Computed values

| formula | symmetry | case | method | remark | V/N [Å³ per atom] | measured |
|---|---|---|---|---|---|---|
| rhombohedral ordered CdSe$_{0.25}$Te$_{0.75}$ | R3m, rhombohedral | - | DFT-PBEsol | - | 32.7 | - |
| tetragonal K$_{2}$SbNbO$_{6}$ | P4/mmm, tetragonal | -1.6% biaxial strain in the (001) plane | DFT-PBEsol | - | 12.3 | - |
| monoclinic titanium hafnium niobium carbide (TiHf$_{2}$NbC$_{4}$) | C2/m, monoclinic | -1.6% biaxial strain in the (100) plane | DFT-PBEsol | - | 11.1 | - |
| zinc-blende CdTe | F-43m | -1.6% uniaxial strain along [001] | PW91 | - | 36.2 | unstrained CdTe (F-43m): volume 34.01 Å³/atom (diffraction) |
| rhombohedral TiWCO | R3m, rhombohedral | - | DFT-PBEsol | - | 10.4 | - |
| monoclinic Au$_{2}$Ag$_{3}$Pd$_{3}$In$_{2}$ intermetallic | Pm, monoclinic | Pm order with 58% unlike pairs | DFT-PBEsol | - | 17.0 | - |
| PbSi3C2Ge2 | Cmm2 | -2% uniaxial strain along [001] | GFN1-xTB (tight binding) | - | 17.2 | - |
| Hf2S | P63/mmc | +0.75% biaxial strain in the (11-20) plane | DFT-PBE | - | 19.6 | - |
| hexagonal barium manganese tin oxide (BaMn$_{3}$SnO$_{9}$) | P$\bar{6}$c2, hexagonal | - | PBE+U | - | 16.4 | - |
| hexagonal sodium tin phosphide (NaSnP) | P6$_{3}$mc, hexagonal | +2% biaxial strain in the (10-10) plane | DFT-PBE | - | 27.0 | - |
| rhombohedral scandium bismuth aluminum oxide (ScBiAl$_{2}$O$_{6}$) | R3, rhombohedral | +0.8% uniaxial strain along [0001] | MACE-MPA-0 (machine-learned potential) | - | 10.9 | - |
| orthorhombic barium titanium tin oxide (Ba$_{3}$Ti$_{2}$SnO$_{9}$) | Amm2, orthorhombic | - | rigid-ion Morse (force field) | doubtful | 13.2 | - |
| orthorhombic yttrium scandium gallium nitride (YScGaN$_{3}$) | Imm2, orthorhombic | at 15 GPa | DFT-PBEsol | - | 11.0 | - |
| orthorhombic calcium cerium zirconium oxide (CaCeZr$_{2}$O$_{7}$) | Imma, orthorhombic | +1.5% biaxial strain in the (100) plane | DFT-PBE | - | 14.0 | - |
| rhombohedral ordered Ga$_{0.5}$Al$_{0.5}$P | R3m, rhombohedral | - | PET-OMAD-S (machine-learned potential) | - | 20.3 | - |
| CaMgMn2Bi4 | Pmm2 | - | DFT-PBEsol | - | 24.9 | - |
| tetragonal ordered Mg$_{0.5}$Zn$_{0.5}$O | P$\bar{4}$m2, tetragonal | -2% biaxial strain in the (001) plane | PBE+D4 | - | 12.1 | - |
| orthorhombic Cd$_{3}$PAs | Cmme, orthorhombic | - | DFT-PBE | - | 25.8 | - |
| monoclinic Cu$_{3}$Al$_{5}$ intermetallic | Pm, monoclinic | - | DFT-PBE | - | 14.5 | - |
| trigonal ytterbium magnesium antimonide (YbMg$_{2}$Sb$_{2}$) | P$\bar{3}$m1, trigonal | - | PET-OMat-S (machine-learned potential) | doubtful: it relaxed to a cell whose proportions differ from the given one's by over 8% | 26.9 | volume 28.24 Å³/atom (diffraction) |
| monoclinic scandium indium aluminum nitride (ScInAlN$_{3}$) | C2/m, monoclinic | - | PET-OMAD-S (machine-learned potential) | - | 10.7 | - |
| orthorhombic CdZnSeTe | Pmm2, orthorhombic | - | BLYP+D3 | - | 29.1 | - |
| orthorhombic KO$_{3}$Cl | Pnma, orthorhombic | - | DFT (r2SCAN) | - | 16.9 | volume 17.35 Å³/atom (296 K, diffraction) |
| monoclinic palladium nickel germanide (PdNiGe$_{2}$) | P2$_{1}$/m, monoclinic | -1% biaxial strain in the (001) plane | PET-MAD-S 1.6 (machine-learned potential) | - | 14.7 | - |